Ca2Li4Zn3Ga in P-4m2 by MACE-MPA-0 (machine-learned potential) => formation energy -0.15 eV/atom
V3Cu in Pm-3m by PET-OMAD-S (machine-learned potential) => volume 12.5 A^3/atom
Ca3SnF2 in Cmcm, 2 GPa by HSE06 => calculated band gap 1.54 eV
Hf4Se in Pm-3m by HSE06 => N(E) within ~0.2 eV of E_F 0.455 states/eV per atom
CsPtF6 in R-3m by PBEsol => lowest zone-centre optic mode frequency (negative when imaginary) -27.05 1/cm
Mg4ZrAg5 in P4/mmm by PBEsol => bulk modulus 80 GPa
hexagonal La2O3 in P-3m1, +1% biaxial strain in the (11-20) plane by LDA => volume 16.0 A^3/atom [expt.: unstrained La2O3 (Ia-3): volume 18.62 Å³/atom (diffraction)]
In2PbMgCl6 in R-3 by PBEsol => formation energy -1.22 eV/atom
Nb2MoRu in Fm-3m by LDA => N(E) within ~0.2 eV of E_F 0.557 states/eV per atom, G_H 110.8 GPa, Hill Young's modulus E_H 290.9 GPa, second-order elastic constant C11 468.5 GPa, second-order elastic constant C12 154.1 GPa, second-order elastic constant C44 87.41 GPa
CTe2 in Pnma by r2SCAN+D3(BJ) => volume 34.8 A^3/atom
Li5HF4 in R-3m by SG4 => m_e* 0.73 mₑ
Mg2Mn2S3Se in Cm by HSE06 => calculated band gap 3.09 eV